Task: estimate the PET-MAD-S 1.6 (machine-learned potential) result for NbSi₅C₆ (P4̄m2, #115).
Answer: formation energy from the elements -0.19 eV atom⁻¹

Task: estimate the DD-r2SCANH result for beta-Al₂TiO₅.
Answer: calculated E_g 5.71 eV

Q: What does rMS-RPBEl give for Hg2Al3 (P-3m1)?
A: The average volume per atom is 21.0 Å3/atom.

Task: estimate the AFQMC result for CBrN (I4mm).
Answer: cohesive energy (E_coh) 4.095 eV atom⁻¹

Task: estimate the r2SCAN+rVV10 result for C10H14O4Pt (P-1) (remark: doubtful).
Answer: CBM effective mass 2.56 m_0

Q: What does DFT-LDA give for Mo4AuGeC2 (P-6m2)?
A: The DOS within ~0.2 eV of E_F is 0.561 states/eV per atom.

Q: What does HISS give for MnGa4 (Im-3m) (remark: not the ground state)?
A: The calculated E_g is 0.00 eV.
When it is measured, the band gap is 0 eV (a metal, no gap).

Q: What does AM05 give for Sn₂Ge₃Si₃ (Amm2, #38)?
A: The formation energy from the elements is 0.10 eV atom⁻¹.

Task: estimate the PBEsol+DMFT result for Ni₂Te (Cmcm, #63).
Answer: largest local d moment surviving at long times in the paramagnet 0.202 Bohr magnetons, maximum instantaneous local moment of a d shell 1.024 Bohr magnetons and mass enhancement m*/m 1.701

Q: What does PET-OMat-S (machine-learned potential) give for Ni₆HfGe₄ (P6̄m2, #187) (remark: without LO-TO splitting)?
A: The maximum zone-center phonon frequency (no LO-TO splitting) is 302 cm⁻¹.

Q: What does DFT-LDA give for NbSn2S4Se2 (P3m1) (remark: doubtful: it includes the strain energy of another functional's geometry)?
A: The formation energy from the elements is -0.44 eV atom⁻¹.

Q: What does HSE06 hybrid DFT give for Sc₂Se₃ (Fddd, #70) (under biaxial strain of +1% in the (001) plane)?
A: The lattice parameter a is 7.804 Å, the b lattice parameter is 10.98 Å, the c-axis lattice parameter is 22.95 Å, the density ρ is 4.412 g/cm^3, the mean NN distance is 2.687 Å and the shortest bond length from Se to its first coordination sphere is 2.686 Å.
As measured, Sc2Se3 (Fddd) has a = 7.668, b = 10.846 Å (diffraction cell quoted from ICSD 651804, on the paper's own axes). As measured, unstrained Sc2Se3 (Sc2S3 type, orthorhombic, Fddd) has a density of 4.55 g/cm³ (298 K).

Q: What does HSE06 hybrid DFT give for Ru2VO6 (P42/mnm)?
A: The DOS within ~0.4 eV of E_F is 0.273 states/eV per atom.

Task: estimate the optB88-vdW result for TiPtS₂Se₂ (P3̄m1, #164) (under biaxial strain of -2.25% in the (112̄0) plane).
Answer: average volume per atom 20.5 Å3/atom

Q: What does rMS-RPBEl give for Mn₂Co₃Si (P3̄m1, #164)?
A: The net spin moment is 1.50 μ_B/atom.

Task: estimate the HSE12s result for OsTe₂Br₁₂ (C2/m, #12).
Answer: calculated E_g 1.32 eV

Task: estimate the LAK result for CaH₂ (Fm3̄m, #225) (under biaxial strain of +0.5% in the (001) plane).
Answer: average volume per atom 13.4 Å3/atom
Measurements on unstrained CaH2 (Pnma) find a volume of 11.98 Å³/atom (diffraction).

Q: What does r2SCAN meta-GGA give for Ge₂Si (I4/mmm, #139)?
A: The formation energy from the elements is 0.55 eV atom⁻¹.

Q: What does HSE06 hybrid DFT give for GeSiC2 (R3m) (at 1.5 GPa)?
A: The DOS within ~0.2 eV of E_F is 0.139 states/eV per atom.

Task: estimate the DFT (PBEsol) result for SiGeO4 (I-4) (+3.6% shear strain between [100] and [001]) (remark: doubtful: two programs disagree under PBEsol).
Answer: hole eff. mass (directional harmonic avg.) 4.232 m_0

Task: estimate the r2SCAN meta-GGA result for high-temperature V3O5 (C2/c) (at 5 GPa).
Answer: d_max from V to its first coordination shell 2.127 Å and ΔV/V_0 -2.143 %

Task: estimate the r2SCAN meta-GGA result for cassiterite (SnO₂) (under biaxial strain of -2.25% in the (100) plane).
Answer: CBM effective mass 0.23 m_0
In experiments on unstrained SnO2 (P42/mnm), the electron mass is 0.3 m_e (density-of-states).

Q: What does HSE06 hybrid DFT give for ScMn₂Ga₄ (I4/mmm, #139)?
A: The DOS within ~0.2 eV of E_F is 0.439 states/eV per atom, the spin polarization ratio near the Fermi energy is -3.67 % and the largest local magnetic moment (spin contribution) is 4.049 Bohr magnetons.

Task: estimate the HSE06+D3 result for C₃H₃N₇S₃ (P1̄, #2) (at p = 1.5 GPa).
Answer: average volume per atom 12.8 Å3/atom

Task: estimate the DFT (PBEsol) result for Ag₃Cu₅ (P2/m, #10) (under biaxial strain of +3% in the (001) plane).
Answer: strain energy per atom 7.252 meV atom⁻¹ and mean biaxial stress (tension positive) 2.210 GPa

Q: What does PBEsol+D3(BJ)+SOC give for SiS₂ (I4/mcm, #140) (at the lattice parameters of SiSe₂)?
A: The calculated minimum vertical band gap is 3.150 eV.

Q: What does PET-OMat-S (machine-learned potential) give for VCrNi12In2 (I4/mmm)?
A: The elastic constant C44 is 99.27 GPa, the polycrystalline Poisson's ratio ν (Hill average) is 0.299, the v_L (polycrystal) is 5.638 km s⁻¹, the transverse sound velocity v_t of the polycrystalline aggregate is 3.020 km s⁻¹ and the Debye temperature Θ_D from the average sound velocity is 438.7 K.

Q: What does r2SCAN meta-GGA give for Zr₄N₃ (R3m, #160) (under biaxial strain of +0.8% in the (0001) plane)?
A: The out-of-plane strain normal to (0001) is -0.519 %.

Q: What does r2SCAN meta-GGA give for PdSnTeSe₃ (P2₁, #4) (uniaxially strained by -2% along [010])?
A: The lattice parameter a is 6.602 Å, the b lattice parameter is 6.033 Å, the c-axis lattice parameter is 7.987 Å, the density ρ is 6.156 g/cm^3, the mean NN distance is 2.541 Å and the shortest bond length from Pd to its first coordination sphere is 2.435 Å.

Task: estimate the SevenNet-0 (machine-learned potential) result for Y₂O₃ (Pbcn, #60).
Answer: average volume per atom 14.5 Å3/atom
Experimentally, Y2O3 (Ia-3) has a volume of 14.90 Å³/atom (295 K, diffraction).

Task: estimate the GW (G0W0@HSE06) result for ZnTe (P6₄22, #181) (biaxially strained by -3% in the (101̄0) plane, cell otherwise fixed).
Answer: calculated minimum vertical band gap 1.721 eV
Experiment gives unstrained ZnTe (cubic, F-43m) a band gap of 2.25 eV (300 K).

Task: estimate the r2SCANh result for LiLuO₂ (I4₁/amd, #141) (under biaxial strain of +0.75% in the (110) plane).
Answer: calculated E_g 5.47 eV